TiHf2NbO8 (space group Pmmm), +2.4% biaxial strain in the (100) plane, other dimensions held by SCAN → highest spin moment of any atom 0.428 μB
orthorhombic O$_6$Pb$_2$ScTa (space group Amm2, no. 38), +1% biaxial strain in the (001) plane by PET-OMat-S (machine-learned potential) (remark: without LO-TO splitting) → highest Γ-point phonon frequency 700 cm^-1; vs experimental value: unstrained O6Pb2ScTa (Fm-3m): highest zone-centre phonon = 823 cm⁻¹ (single crystal, Raman scattering)
hexagonal F$_5$GeY$_3$ (space group P$\bar{6}$2m, no. 189) by PET-MAD-S 1.6 (machine-learned potential) → lowest optical-branch frequency at the BZ center (negative for an imaginary mode) 83.83 cm^-1
orthorhombic MgO$_4$Se (space group Cmcm, no. 63), -1.5% biaxial strain in the (001) plane by HSE06@PBE → theoretical lowest direct bandgap 5.038 eV